formula & symmetry & system & functional & remark & result & measured \\
\hline
MgRu2 & Fd-3m & - & PW91 & - & formation energy 0.1 eV/atom & - \\
cadmoselite (CdSe) & - & - & DFT (PBEsol) & - & electron effective mass 0.05 m_e & electron mass = 0.13 m_e (mean value) \\
rhombohedral AlF$_3$ & - & - & DFT (PBE) & - & static dielectric constant 5 & static permittivity = 6 \\
Ta-Rh-Co compound TaRhCo$_2$ & P4/mmm, No. 123 & - & r2SCAN meta-GGA & - & resistivity times mean free path, ρλ (mean over directions) 10.85 10⁻¹⁶ Ω m²; resistivity times mean free path, ρλ (in the basal plane) 11.19 10⁻¹⁶ Ω m²; resistivity times mean free path, ρλ (along c) 10.23 10⁻¹⁶ Ω m²; Poisson's ratio (Hill average) 0.263; longitudinal speed of sound in a polycrystal 6.032 km/s; transverse speed of sound in a polycrystal 3.422 km/s & - \\
bct Sn & I4/mmm, No. 139 & - & DFT (PBEsol) & - & elastic Debye temperature 109.6 K & Sn (I41/amd): Debye temperature = 200 K (low-temperature value) \\
rocksalt ScS & Fm$\bar{3}$m, No. 225 & - & DFT-LDA & without LO-TO splitting & highest zone-center phonon 342 cm-1 & - \\
Nb-Ti-Mo compound NbTiMo$_2$ & Cmmm, No. 65 & - & r2SCAN meta-GGA & - & calculated band gap 0.0 eV & - \\
W2CSi & P-6m2 & - & DFT (PBEsol) & - & bulk modulus 301 GPa & - \\
ordered BeTe$_{0.5}$Se$_{0.5}$ & P$\bar{4}$m2, No. 115 & - & DFT (PBEsol) & - & shear modulus (Hill average) 46.05 GPa; Young's modulus (Hill average) 112.8 GPa; highest zone-centre vibration of the computed cell 590.0 cm⁻¹; energy of mixing from BeTe and BeSe in the F-43m structure 37.38 meV/atom; Poisson's ratio (Hill average) 0.225; longitudinal speed of sound in a polycrystal 5.203 km/s & - \\
tantalum titanium carbide TaTiC & P3m1, No. 156 & - & AM05+SOC & doubtful: it includes the strain energy of another functional's geometry & formation energy -0.6 eV/atom & - \\
fluorite-type LaH2 & Fm-3m & at 10 GPa & DFT-LDA & - & volume 13 Å³/atom & LaH2 (Fm-3m) at ambient pressure: volume = 15.09 Å³/atom (diffraction) \\
cubic Li$_3$Sb & - & -2.25% uniaxial strain along [111] & GW (G₀W₀@PBE) & - & calculated band gap 1.4 eV & unstrained Li3Sb (β, Fm-3m): band gap = 1.25 eV \\
ZrSiC$_2$ & R3m, No. 160 & - & DFT (PBEsol) & - & lowest optical phonon at the zone centre (negative if imaginary) 128.7 cm⁻¹ & - \\
hexagonal close-packed Re & - & -1.5% biaxial strain in the (10-10) plane & DFT (PBEsol) & doubtful & mean Fermi velocity 4.978 10⁵ m/s & - \\
indium aluminum arsenide In$_2$AlAs$_3$ & I$\bar{4}$m2, No. 119 & on the lattice of In2AlP3 & GW (G₀W₀@PBEsol) & - & calculated band gap 1.7 eV & - \\
tantalum hafnium carbide TaHfC$_2$ & P$\bar{3}$m1, No. 164 & on the lattice of TaNbC2 & r2SCAN meta-GGA & - & resistivity at 300 K 26 μΩ cm & - \\
Na4HI3 & Pm-3m & - & DFT (PBEsol) & - & shear modulus (Hill average) 9.61 GPa; Young's modulus (Hill average) 24.26 GPa; highest zone-centre vibration of the computed cell 251.0 cm⁻¹; Poisson's ratio (Hill average) 0.262; longitudinal speed of sound in a polycrystal 3.035 km/s; transverse speed of sound in a polycrystal 1.723 km/s & - \\
Cu-Ni-Al compound CuNiAl$_3$ & P3m1, No. 156 & - & LDA (VWN) & - & density of states within about 0.2 eV of the Fermi level 0.197 states/eV per atom & - \\
sodium silver bromide NaAgBr$_2$ & P4/mmm, No. 123 & - & AM05 & doubtful: it includes the strain energy of another functional's geometry & energy of mixing from AgBr and NaBr in the Fm-3m structure 4.171 meV/atom & - \\
2H-SiC & - & +3% biaxial strain in the (0001) plane & PBEsol on HSE06 bands with spin–orbit coupling & doubtful & electron mobility at 300 K (in the strained plane, on average) 780.9 cm²/(V s); hole mobility at 300 K (mean over directions) 479.1 cm²/(V s); hole mobility at 300 K (in the strained plane, on average) 214.9 cm²/(V s); hole mobility at 300 K (normal to the strained plane) 1007 cm²/(V s) & unstrained SiC (hexagonal polytype, listed as wurtzite, P63mc): electron mobility = 400 cm²/(V s) (300 K); unstrained SiC (phase not stated): hole mobility = 40 cm²/(V s) (300 K, drift mobility, highest value obtained) \\
AlB2-type YB$_2$ & - & - & DFT (PBE) & - & resistivity times mean free path, ρλ (in the basal plane) 10.49 10⁻¹⁶ Ω m²; resistivity times mean free path, ρλ (along c) 14.41 10⁻¹⁶ Ω m² & - \\
Lu-Zn-Sn compound LuZnSn & F$\bar{4}$3m, No. 216 & on the lattice of LuAuSn & DFT (PBEsol) & - & lowest optical phonon at the zone centre (negative if imaginary) 117.7 cm⁻¹ & - \\
tungsten platinum germanide WPtGe$_2$ & Fm$\bar{3}$m, No. 225 & - & r2SCAN meta-GGA & - & resistivity at 300 K 15 μΩ cm & - \\
W-Re compound W$_3$Re$_2$ & R$\bar{3}$m, No. 166 & - & SevenNet-l3i5 (machine-learned potential) & - & formation energy 0.0 eV/atom & - \\
In2GaN3 & P-3m1 & +3% biaxial strain in the (0001) plane & DFT (PBEsol) & doubtful & energy relative to the unstrained cell 24.76 meV/atom & - \\
hcp Ti & - & at 12 GPa & DFT (PBEsol) & without LO-TO splitting & highest zone-center phonon 246 cm-1 & - \\
c-BAs & - & - & GW (G₀W₀@PBEsol) & - & calculated band gap 1.8 eV & band gap = 1.83 eV (zincblende, single crystal, UV-Vis transmission) \\
γ-TiAl & P4/mmm & - & DFT (PBEsol) & - & elastic constant C13 91.57 GPa; elastic constant C33 176.1 GPa; elastic constant C44 120.5 GPa; Drude plasma energy (mean over directions) 4.913 eV; Drude plasma energy (in the basal plane) 5.076 eV; Drude plasma energy (along c) 4.572 eV & - \\
L10 NiCu & P4/mmm & - & DFT (PBEsol) & - & resistivity times mean free path, ρλ (along c) 8.669 10⁻¹⁶ Ω m² & - \\
MgCdSe2 & R-3m & - & DFT (PBEsol) & - & density 5.718 g/cm³; mean distance to the nearest neighbour 2.760 Å; lattice constant a 3.929 Å; lattice constant c 19.20 Å; mean distance from the Cd site to its 6 nearest neighbours 2.809 Å & - \\
w-BN & P6$_3$mc, No. 186 & +1.5% shear strain between [11-20] and [0001] & PET-OMAD-S (machine-learned potential) & - & mean lattice thermal conductivity at 300 K 662.4 W/(m K); lattice thermal conductivity across the c axis at 300 K 680.2 W/(m K); lattice thermal conductivity along the c axis at 300 K 626.7 W/(m K); mean lattice thermal conductivity at 300 K with a single isotope of each element 1145 W/(m K) & unstrained BN (P63/mmc): thermal conductivity = 4.8 W/(m K) (along c, 295 K, time-domain thermoreflectance); unstrained BN (hexagonal, P63/mmc): thermal conductivity = 400 W/(m K) (in the basal plane, 298 K, bulk, approximate); unstrained BN (zinc blende, F-43m): thermal conductivity = 7.4 W/(cm K) (300 K, highest experimentally achieved) \\
α-Mg$_3$Sb$_2$ & - & at 1 GPa & DFT-LDA & without LO-TO splitting & highest zone-center phonon 256 cm-1 & - \\